Calculations on Ni₅Pt₂Co (space group I4/mmm) with DFT (r2SCAN) yield a net spin moment of 0.76 μB/atom. Calculations on Bi₄S₂SeTe₃ (space group Imm2) with hybrid DFT (HSE06) (remark: doubtful: it includes the strain energy of another functional's geometry) yield an E_form of 0.01 eV per atom. Calculations on Ni₃V (space group P6₃/mmc) with OFR2 yield an electronic density of states near the Fermi level (within about 0.2 eV) of 0.847 states/eV per atom. With DFT (r2SCAN), we obtain for AlGaSc₂N₄ (space group I4̄) a unit-cell edge length a of 4.691 Å, a unit-cell edge length c of 9.150 Å, a D_calc of 4.003 g/cm^3, an average nearest-neighbor distance of 1.963 Å, a minimum first-shell distance around Ga of 1.975 Å and a d_max from Ga to its first coordination shell of 1.975 Å. With optPBE-vdW, we obtain for ZnInBiTe (space group R3m) a calculated bandgap of 0.00 eV. With hybrid DFT (HSE06), we obtain for CaRb₂Se₂O₈ (space group R3̄m) (-2.25% biaxial strain in the (0001) plane, other dimensions held) (remark: doubtful) a hole eff. mass (directional harmonic avg.) of 4.943 mₑ. Calculations on InSb₃Se₂Te₄ (space group Imm2) with DFT (PBEsol) yield an E_form of -0.07 eV per atom. Calculations on ZrCdN₂ (space group P3m1) with DFT (PBEsol) yield an E_form of -0.82 eV per atom. Calculations on PbAs₂O₂F₈ (space group P1̄) with rev-vdW-DF2 yield a D_calc of 4.606 g/cm^3, an average nearest-neighbor distance of 1.792 Å, a unit-cell edge length a of 5.710 Å, a b lattice parameter of 5.838 Å, a unit-cell edge length c of 6.215 Å and a mean radius of the first coordination shell around the arsenic site of 1.653 Å. With DFT (PBEsol), we obtain for Mo4Ru2NiAl9 (space group P4mm) an E_form of -0.21 eV per atom. Calculations on Mg2HfZrRh2Ga2 (space group P-4m2) with GAM yield a mean atomic volume of 17.5 Å³/atom. With DFT (r2SCAN), we obtain for Al₂YLaO₆ (space group Imm2) a d_max from La to its first coordination shell of 2.956 Å. Calculations on Rb₃K₃H₄F₂ (space group C2) with SevenNet-0 (machine-learned potential) yield a mean atomic volume of 23.7 Å³/atom. Calculations on Mn₂S₃ (space group R3̄c) (at 4.5 GPa) with DFT (PBEsol) yield a net spin moment of 0.00 μB/atom. With EAM (force field), we obtain for Al₂CuAu₆ (space group C2/m) (+3.6% biaxial strain in the (001) plane) a total energy per atom referenced to zero strain of 12.50 meV atom⁻¹ and a mean in-plane stress σ_∥ (positive = tensile) of 3.512 GPa. Calculations on C5H8Te3 (space group C2/c) (at 2 GPa) with rVV10 yield a mean atomic volume of 13.1 Å³/atom. Calculations on Mo3Pt5 (space group P4/mmm) with DFT (LDA) yield an electronic density of states near the Fermi level (within about 0.2 eV) of 0.719 states/eV per atom. With r2SCAN+rVV10, we obtain for CoMn₂S₂O₄ (space group Cm) (+0.8% uniaxial strain along [010]) a mean atomic volume of 13.0 Å³/atom. With MACE-MPA-0 (machine-learned potential), we obtain for NiTa₇ (space group Im3̄m) a mean atomic volume of 17.3 Å³/atom. Calculations on AlIrCoTi (space group P4₂22) with MACE-MPA-0 (machine-learned potential) yield a bulk modulus K of 200 GPa. With DFT (r2SCAN), we obtain for Al₁₀Ru₂NbTaTi₂ (space group I4/mmm) an E_form of -0.36 eV per atom. Calculations on h-BN (space group P63/mmc) (-2.4% uniaxial strain along [1-100]) with r2SCAN+rVV10 yield a total energy per atom referenced to zero strain of 14.68 meV atom⁻¹ and an axial stress under uniaxial loading (tensile positive) of -22.01 GPa. Calculations on Na₂CsP (space group R3m) with DFT (r2SCAN) yield an E_form of -0.39 eV per atom. With DFT (r2SCAN), we obtain for AlGa₆N₃As₄ (space group R3m) an electronic density of states near the Fermi level (within about 0.4 eV) of 0.074 states/eV per atom. With DFT (PBEsol), we obtain for CrZrP (space group Pnma) a calculated bandgap of 0.00 eV. With DFT (LDA), we obtain for Hf4IrZn3 (space group Pmmm) an electronic density of states near the Fermi level (within about 0.2 eV) of 0.528 states/eV per atom. Calculations on Al₅Ti₄Ru (space group P4/mmm) with r2SCAN+SOC yield a mean atomic volume of 15.7 Å³/atom. Calculations on stibnite Sb₂S₃ (space group Pnma) with r2SCAN+D3(BJ) (remark: doubtful: it includes the strain energy of another functional's geometry) yield an E_form of -0.37 eV per atom. Experiment gives it a formation enthalpy of -151.7 kJ/mol (298 K, EMF of concentration cells). Calculations on Au3Cd4 (space group I4/mmm) (on the lattice of Au3Ag4) with DFT (r2SCAN) yield an average nearest-neighbor distance of 2.814 Å and an average nearest-neighbor distance at the 10-coordinate Cd site of 2.878 Å. Calculations on HfGeSe₄ (space group I4₁/a) with SevenNet-l3i5 (machine-learned potential) (remark: without LO-TO splitting) yield a top zone-centre optical mode of 217 cm⁻¹. With r2SCAN+rVV10, we obtain for NiCoRu₂Sr₄Si₄ (space group C2) an electronic density of states near the Fermi level (within about 0.4 eV) of 0.612 states/eV per atom and an E − E(I4̄2m ordering) of 9.501 meV atom⁻¹. Calculations on Hf2SnO (space group Cc) with hybrid DFT (HSE06) yield a Debye temperature from elastic constants of 274.4 K.